Computed values

When Ta2O5 (space group Cmmm) (at 6 GPa) is calculated with AM05, the computed smallest direct gap is 2.748 eV. In the lab, Ta2O5 (Amm2) at ambient pressure shows a band gap of 4.0 eV (powder, diffuse reflectance).
We ran DFT-HSE06 on MgAl2Se4 (space group Fd-3m) and found that its computed bandgap energy is 2.58 eV.
When Au2NiSr (space group R3m) is calculated with DFT-r2SCAN, the E_f is -0.37 eV atom⁻¹.
When MnSiO3 (space group R-3) (+0.8% biaxial strain in the (0001) plane) is calculated with DFT-r2SCAN, the magnetic moment per atom is 0.00 μ_B/atom.
When 2H-SiC (space group P63mc) is calculated with DFT-HSE06, the computed smallest direct gap is 5.113 eV. Experimentally, SiC (3C, F-43m) has a smallest direct gap of 6.0 eV (298 K).
When HPbSeCl (space group C2/m) is calculated with DD-r²SCANH+SOC, the computed smallest direct gap is 2.820 eV.
We ran DFT (LDA) on rock-salt ScP (remark: without LO-TO splitting) and found that its ω_max(Γ) is 332 1/cm.
When PbSn4Se5 (space group I4/m) (at p = 4 GPa) is calculated with DFT-PBEsol, the lowest ω_opt(Γ) (< 0 if imaginary) is 43.74 1/cm.
We ran DFT-PBEsol on Al2Ga2BAs5 (space group R3m) and found that its G_VRH is 44.20 GPa, its isotropic Young's modulus in the Voigt–Reuss–Hill (VRH) scheme is 111.3 GPa, its stiffness matrix element C11 is 136.6 GPa, its stiffness matrix element C12 is 47.53 GPa, its stiffness matrix element C13 is 39.76 GPa and its stiffness matrix element C33 is 167.8 GPa.
When tetragonal WO3 (space group P4/ncc) is calculated with DFT-PBEsol, the cell volume per atom is 13.6 Å³/atom. Experimentally, it has a volume of 13.74 Å³/atom (diffraction).
When Ga2InN3 (space group I-4m2) (uniaxially strained by -1.5% along [001]) is calculated with DD-RSH-CAM (remark: doubtful: the k-mesh, or the interpolation on it, may be too coarse), the computed bandgap energy is 1.88 eV.
We ran r²SCAN+D3(BJ) on HBr phase III (space group Cmc21) (at 1 GPa) and found that its cell volume per atom is 19.8 Å³/atom. In the lab, HBr (Cmc21) at ambient pressure shows a volume of 23.36 Å³/atom (diffraction).
When LaPtGe2Sn (space group I4mm) is calculated with DFT-HSE06 (remark: without LO-TO splitting), the ω_max(Γ) is 223 1/cm.
When Cu2CaO4 (space group Pmna) is calculated with DFT-HSE06, the computed smallest direct gap is 2.583 eV.
When Mo2Ti2S5Te3 (space group P3m1) (uniaxially strained by +2.25% along [1-100]) is calculated with rVV10, the cell volume per atom is 22.1 Å³/atom.
When Cu4Zn2Sn2SeS7 (space group Pm) is calculated with PET-MAD-S 1.6+D3(BJ) (machine-learned potential), the bulk modulus B_0 is 74 GPa.